DFT results

| compound | space group | system | theory | remark | result | lab value |
|---|---|---|---|---|---|---|
| monoclinic Co2PtNiSi4 | Pm | - | PET-OMat-S (machine-learned potential) | - | lowest ω_opt(Γ) (< 0 if imaginary) 109.4 1/cm | - |
| monoclinic HfTi2 | C2/m | - | DFT (PBE) | - | a 10.94 Å; b lattice parameter 3.061 Å; lattice constant c 7.070 Å; D_calc 7.926 g/cm^3; ⟨dNN⟩ 2.923 Å; angle β between the conventional lattice vectors a and c 103.8 deg | - |
| trigonal In3P2As | P3m1 | P3m1 order with 17% unlike pairs | DFT-LDA | - | cell volume per atom 25.7 A^3/atom | - |
| cubic strontium hexaboride | Pm-3m | - | PET-OMAD-S (machine-learned potential) | without LO-TO splitting | highest-frequency Γ mode without LO–TO splitting 1184 1/cm | - |
| rhombohedral Mn2SeTe | R3m | - | PBE+D2 | not the ground state; doubtful: it includes the strain energy of another functional's geometry | ΔEf -0.06 eV per atom | - |
| tetragonal NaLaCo2F8 | I422 | - | PBE+U | - | cell volume per atom 13.9 A^3/atom | - |
| L12 Pt3Zn | - | - | r2SCAN meta-GGA | - | ΔEf -0.36 eV per atom | - |
| orthorhombic HfTi2NbO8 | Imm2 | - | r2SCAN meta-GGA | - | D_calc 6.048 g/cm^3; ⟨dNN⟩ 1.987 Å; a 6.628 Å; b lattice parameter 6.706 Å; lattice constant c 6.117 Å; mean Nb-site bond distance (CN = 6) 2.006 Å | - |
| monoclinic MgZn3S4 | Pm | Pm order with 42% unlike pairs | PBE+D4 | doubtful: it includes the strain energy of another functional's geometry | energy relative to the Pmn21 ordering 5.710 meV per atom | - |
| cubic yttrium nickelate | Pm-3m | at 3 GPa | SevenNet-l3i5 (machine-learned potential) | - | cell volume per atom 10.5 A^3/atom | - |
| trigonal In5GaN6 | P3m1 | -3% uniaxial strain along [11-20] | r2SCAN meta-GGA | - | cell volume per atom 14.8 A^3/atom | - |
| delta-HAlO2 | Pmn21 | - | DFT (PBE) | - | lowest ω_opt(Γ) (< 0 if imaginary) 272.9 1/cm | - |
| tetragonal InGa2N3 | I-4m2 | +1% uniaxial strain along [001] | DFT-LDA | - | conduction-band effective mass 0.09 m₀ | - |
| W2MoSi6 | Fmmm | -0.75% uniaxial strain along [001] | DFT (PBEsol) | doubtful | density of electronic states g(E) within roughly 0.2 eV on either side of the Fermi level 0.081 states/eV per atom | - |
| MgCdSeTe | Pmm2 | - | r2SCAN meta-GGA | - | ΔEf -0.94 eV per atom | - |
| rhombohedral MoCo3GeSi3 | R3 | - | DFT-LDA | - | cell volume per atom 11.8 A^3/atom | - |
| monoclinic KNaH4N2 | Pm | - | PET-OMat-S (machine-learned potential) | - | cell volume per atom 12.7 A^3/atom | - |
| rhombohedral CSn3O8 | R3m | - | DFT (PBEsol) | - | conduction-band effective mass 0.34 m₀ | - |
| CsCl-type AgZn | - | - | r2SCAN meta-GGA | - | cell volume per atom 15.5 A^3/atom | volume 15.72 Å³/atom (diffraction) |
| tetragonal Li2GeWO6 | P4/m | - | DFT (PBEsol) | doubtful | mh* (harmonic average over directions) 1.956 m₀ | - |
| Mg3GeO4 | Cm | - | rev-vdW-DF2 | - | cell volume per atom 10.9 A^3/atom | - |
| rhombohedral CuGaTi2O6 | R3 | +0.8% uniaxial strain along [1-100] | DFT (PBE) | doubtful | conduction-band effective mass 3.12 m₀ | - |
| monoclinic Cr2As2O7 | C2/m | - | PBE+U | - | net magnetization 0.00 μ_B/atom | - |
| Bi2SeTe2 | - | sheet, +2% uniaxial strain in its plane, at right angles to a shortest lattice vector | r2SCAN meta-GGA | doubtful | conduction band minimum below the vacuum level 4.99 eV | - |